We ran PBEsol on InAlO3 (Pm-3m) and found that its E_form is -1.95 eV atom⁻¹.
When La3YSc4O12 (Im-3m) is calculated with PBEsol, the computed direct gap Eg,dir is 2.629 eV.
When TiWCO (R3m) is calculated with WC (remark: doubtful: it includes the strain energy of another functional's geometry), the E_form is -1.21 eV atom⁻¹.
We ran PBE on W4BS (I-4m2) and found that its a-axis lattice constant is 4.587 Å, its lattice constant c is 8.185 Å, its mass per unit volume is 15.01 g/cc and its nearest-neighbor distance averaged over all atoms is 2.242 Å.
We ran PBEsol on HfTa2NbC4 (Cmmm) (+1.5% uniaxial strain parallel to [100]) and found that its computed band-gap energy is 0.00 eV.
When VCo6Sn2Ge4 (P6/mmm) is calculated with PBE, the maximum local spin moment is 1.860 μB.
We ran RPBE on Sc2In3AlN6 (Fmmm) (67% unlike-species pairs, Fmmm ordering) (remark: doubtful: it includes the strain energy of another functional's geometry) and found that its E_form is -0.55 eV atom⁻¹.
When As2S2Te (I41md) is calculated with MACE-MPA-0+D3(BJ) (machine-learned potential) (remark: without LO-TO splitting), the highest optical phonon frequency at Γ is 362 cm^-1.
We ran PET-OMAD-S (machine-learned potential) on L10 PdZn and found that its V/N is 13.7 Å³/atom. Experimentally, it has a volume of 14.06 Å³/atom (diffraction).
When TiTaGe4 (F222) (+1% biaxial strain parallel to (100)) is calculated with LDA, the computed band-gap energy is 0.00 eV.
We ran SCAN on RbNb4O5F (P4/mmm) (cell parameters taken from KNb4O5F) and found that its computed band-gap energy is 0.00 eV.
When beta-InSe (P63/mmc) (+1% biaxial strain in the (0001) plane) is calculated with optB86b-vdW (remark: doubtful: the gap is so narrow that the bands may be crossed or inverted), the computed direct gap Eg,dir is 0.113 eV. In the lab, unstrained InSe (P63/mmc) shows a band gap of 1.27 eV (300 K, optical absorption).
When 4H-silicon carbide (+4.5% biaxial strain parallel to (0001)) is calculated with PET-OMat-S (machine-learned potential), the strain energy is 67.98 meV atom⁻¹ and the average of the two in-plane principal stresses (tension taken as positive) is 20.84 GPa.
We ran LDA on Ni4SiGeO8 (F-43m) (-1.5% biaxial strain parallel to (001)) and found that its computed band-gap energy is 0.34 eV.
We ran LDA on B27 titanium monosilicide (+2.25% biaxial strain parallel to (001)) and found that its DOS within ~0.2 eV of EF is 0.324 states/eV per atom.
When MgInS2I (P2/m) is calculated with PET-MAD-S 1.6 (machine-learned potential), the V/N is 26.9 Å³/atom.
We ran PBE on TaSe4 (P4/mcc) and found that its V/N is 23.2 Å³/atom.
When GeSSe (P3m1) is calculated with rev-vdW-DF2 (remark: without LO-TO splitting), the highest optical phonon frequency at Γ is 333 cm^-1.
When RbCuTe (P4/nmm) is calculated with PBE, the a-axis lattice constant is 4.722 Å, the lattice constant c is 8.150 Å, the mass per unit volume is 5.056 g/cc, the nearest-neighbor distance averaged over all atoms is 3.027 Å, the minimum first-shell coordination distance d_min of Cu is 2.754 Å and the longest center-to-vertex distance in the Cu coordination polyhedron is 2.754 Å.
We ran PW91 on Li2O (Pn-3m) and found that its computed band-gap energy is 2.79 eV. Measurements on Li2O (Fm-3m) find a band gap of 8.0 eV (single crystal).
We ran PBEsol on magnesium germanium nitride (R3m) (-0.75% biaxial strain parallel to (0001)) (remark: without LO-TO splitting) and found that its highest optical phonon frequency at Γ is 828 cm^-1.
When InGa2AlO6 (R3) (+1.2% biaxial strain parallel to (0001)) is calculated with PBEsol (remark: without LO-TO splitting), the highest optical phonon frequency at Γ is 647 cm^-1.
When Hf2ZrN2 (R-3m) (-2.4% biaxial strain parallel to (10-10)) is calculated with PET-OMAD-S (machine-learned potential), the strain energy is 19.97 meV atom⁻¹ and the average of the two in-plane principal stresses (tension taken as positive) is -10.08 GPa.
We ran PBE+D3(BJ) on Bi3Te2Se (P3m1) and found that its a-axis lattice constant is 4.349 Å, its lattice constant c is 23.35 Å, its mass per unit volume is 8.344 g/cc, its nearest-neighbor distance averaged over all atoms is 3.048 Å, its minimum first-shell coordination distance d_min of Se is 2.919 Å and its longest center-to-vertex distance in the Se coordination polyhedron is 3.098 Å.
We ran revPBE on MnFeCo6 (P4/mmm) (cell parameters taken from MnFePt6) and found that its magnetization M is 2.19 μB/atom.
When L12 ScPt3 is calculated with AM05, the V/N is 15.4 Å³/atom. Measurements on ScPt3 (Pm-3m) find a volume of 15.45 Å³/atom (diffraction).
When InGa2Al3As6 (Pm) is calculated with PBE, the computed band-gap energy is 0.77 eV.
When GeSi7 (Pm) is calculated with PET-OMat-S (machine-learned potential), the V/N is 20.8 Å³/atom.
We ran PBE+D3(BJ) on CsAgO (I4/mmm) (at p = 6 GPa) and found that its V/N is 22.6 Å³/atom. Experimentally, CsAgO (I4/mmm) at ambient pressure has a volume of 26.96 Å³/atom (diffraction).
When ZrTi3Si4 (Pmmm) is calculated with PBEsol, the DOS within ~0.2 eV of EF is 0.551 states/eV per atom.
We ran PET-OMat-S (machine-learned potential) on Co2NiSi3 (P-3m1) and found that its E_form is -0.37 eV atom⁻¹.
We ran r2SCAN+rVV10 on anti-K2NiF4-type Ca4As2O and found that its Hill shear modulus is 46.98 GPa, its Hill Young's modulus EH is 113.3 GPa, its elastic stiffness coefficient c11 is 143.0 GPa, its elastic stiffness coefficient c12 is 22.75 GPa and its elastic stiffness coefficient c13 is 30.71 GPa.